DFT results

Compound  Symmetry  Case  Functional  Cell volume per atom [Å^3/atom]  experiment
tetragonal Al₄In₂LuY  P4/mmm, #123  -  MACE-MPA-0 (machine-learned potential)  21  -
monoclinic PtSnHfTe₆  Cm, #8  -  GGA-PBEsol  28  -
K2NiF4-type SnSr₂O₄  I4/mmm, #139  at 3 GPa  HSE  15  -
trigonal Nb₃TeI₇  P3m1, #156  +1.6% uniaxial strain along [11-20]  r2SCAN+D3(BJ)  32  -
rhombohedral La₅P₄Sb  R3̄m, #166  -  r²SCAN  29  -
Rb3FeH6  Fm-3m  -  GGA-PBEsol  15  -
tetragonal Zn₅Pd₄Rh  P4/mmm, #123  +1% uniaxial strain along [001]  vdW-DF2  16  -
tetragonal WO₃  P4̄2₁m, #113  +1% biaxial strain in the (110) plane  r²SCAN  14  unstrained WO3 (P21/c): volume 13.24 Å³/atom (diffraction)